1. LiBS2 (R3m), P = 8 GPa: SevenNet-l3i5 (machine-learned potential) V/N 13 A^3/atom
2. Ru2Co4NiPt (P2/m), +1.5% equibiaxial strain in (010): GGA-PBE V/N 13 A^3/atom
3. CdZn11 (Pmm2), -0.5% equibiaxial strain in (100): SevenNet-0 (machine-learned potential) V/N 16 A^3/atom
4. beta-TaNO (P21/c), +3% uniaxial strain along [100]: SevenNet-l3i5 (machine-learned potential) V/N 11 A^3/atom; vs lab value: unstrained TaNO (P21/c): volume 10.76 Å³/atom (diffraction)